| crystal | symmetry | case | theory | remark | result | observed |
|---|---|---|---|---|---|---|
| B4N2AsP | P1 | +1% uniaxial strain along [001] | r2SCAN+rVV10 | - | mean density of states in a window of roughly ±0.2 eV centred on E<sub>F</sub> 0.130 states/eV per atom | - |
| Zn<sub>2</sub>SnGeO<sub>6</sub> | R3 | (0001) biaxial strain, ε = +1.6% | MACE-MPA-0 (machine-learned potential) | - | average volume per atom 11.0 Å^3/atom | - |
| CuAsPCl | P3m1 | - | PBE+D3(BJ) | doubtful: the gap is so narrow that the bands may be inverted | average electron effective mass 0.21 m_0 | - |
| cubic CaTiO<sub>3</sub> | Pm-3m | at 8 gigapascals | PBEsol | - | lattice constant a 3.793 Å; calculated density 4.137 g/cm^3; average nearest-neighbor distance 2.054 Å | CaTiO3 (E2_1 (perovskite type), Pm-3m) at ambient pressure: a = 3.81 Å (listed as cubic, diffraction); CaTiO3 (perovskite, Pnma) at ambient pressure: density = 4.01 g/cm³ (from specific gravity) |
| rock-salt LaS | Fm-3m | - | PBE+D3(BJ) | - | c<sub>44</sub> 22.37 GPa; Hill-averaged Poisson ratio 0.290; longitudinal wave velocity of the polycrystalline aggregate 5.006 km/s; polycrystalline shear wave velocity 2.722 km/s; Debye temperature Θ<sub>D</sub> from the average sound velocity 311.0 K | Debye temperature = 276 K (calorimetric, low-temperature specific heat) |
| 2H-TaS<sub>2</sub> | P6<sub>3</sub>/mmc | - | PBE+SOC | - | mean density of states in a window of roughly ±0.2 eV centred on E<sub>F</sub> 0.720 states/eV per atom | - |
| FeGa<sub>2</sub>S<sub>4</sub> | P-42m | - | PBE | not the ground state | computed VBM–CBM gap 0.00 eV | - |
| B6N5P | R32 | - | rVV10 | - | formation energy from the elements -0.85 eV atom⁻¹ | - |
| Pd2In2Bi | P3m1 | - | PBE | - | calculated density 9.640 g/cm^3; average nearest-neighbor distance 2.813 Å; lattice constant a 4.661 Å; unit-cell parameter c 11.93 Å; Pd-site bond distance averaged over the first neighbor shell 2.930 Å | - |
| anatase IrO2 | I41/amd | - | WC | doubtful: it includes the strain energy of another functional's geometry | energy relative to the rutile phase 303.1 meV/atom | - |
| Hg<sub>2</sub>Zn<sub>4</sub>Se<sub>3</sub>Te<sub>3</sub> | P3m1 | - | SevenNet-l3i5 (machine-learned potential) | - | c<sub>44</sub> 13.61 GPa; Hill-averaged Poisson ratio 0.339; longitudinal wave velocity of the polycrystalline aggregate 3.192 km/s; polycrystalline shear wave velocity 1.576 km/s; Debye temperature Θ<sub>D</sub> from the average sound velocity 171.7 K | - |
| BaCu<sub>3</sub>O<sub>4</sub> | Cmmm | - | LDA | - | lattice constant a 5.424 Å; lattice constant b 10.86 Å; calculated density 5.653 g/cm^3; average nearest-neighbor distance 2.003 Å; shortest Cu–neighbor distance in the first coordination shell 1.887 Å; longest Cu bond length in the first coordination shell 1.926 Å | a = 5.54, b = 10.97, c = 3.94 Å (diffraction, on the paper's own axes) |
| tetragonal BaFe<sub>2</sub>As<sub>2</sub> | I4/mmm | (001) biaxial strain, ε = +2% | PBEsol | - | average volume per atom 19.1 Å^3/atom | unstrained BaFe2As2 (I4/mmm): volume = 20.43 Å³/atom (293 K, diffraction) |
| Hg<sub>8</sub>SSe<sub>3</sub>Te<sub>4</sub> | C2/m | - | PBEsol | - | average of the 6 shortest interatomic distances from the Hg site 2.910 Å | - |
| NaLuS<sub>2</sub> | R-3m | uniaxial strain ε = +1.5% along [1-100] | PBE | - | E<sub>strain</sub> 1.683 meV/atom; tension-positive uniaxial stress 1.510 GPa | - |
| BaPb<sub>2</sub>S<sub>3</sub> | P-3m1 | - | PBEsol | - | average volume per atom 27.8 Å^3/atom | - |
| rock-salt ZrN | - | - | PBE | - | lattice constant a 4.594 Å; calculated density 7.209 g/cm^3; average nearest-neighbor distance 2.297 Å | a = 4.577 Å (fcc), density = 7.3 g/cm³ (B1, X-ray) |
| NaBr | Pm-3m | - | PET-MAD-S 1.6 (machine-learned potential) | - | c<sub>11</sub> 73.01 GPa; c<sub>12</sub> -0.75 GPa; c<sub>44</sub> -3.44 GPa | - |
| Al<sub>3</sub>N<sub>2</sub>P | P3m1 | - | LDA | - | average volume per atom 12.9 Å^3/atom | - |
| PtNiGeSi | P2<sub>1</sub> | (100) biaxial strain, ε = +1% | PBE | doubtful: it includes the strain energy of another functional's geometry | E<sub>strain</sub> -2.380 meV/atom | - |
| Sn<sub>3</sub>CGe<sub>2</sub> | Cm | - | PBE | - | mean density of states in a window of roughly ±0.4 eV centred on E<sub>F</sub> 0.153 states/eV per atom | - |
| Cd<sub>3</sub>SeTe<sub>2</sub> | P-3m1 | - | PBEsol | - | formation energy from the elements -0.31 eV atom⁻¹ | - |
| TiO2 | Fd-3m | - | GFN1-xTB (tight binding) | - | average volume per atom 21.2 Å^3/atom | TiO2 (P42/mnm): volume = 10.41 Å³/atom (diffraction) |
| CdZn<sub>3</sub>Se<sub>2</sub>Te<sub>2</sub> | Pm | at 0.5 gigapascals | PBEsol | - | average volume per atom 26.2 Å^3/atom | - |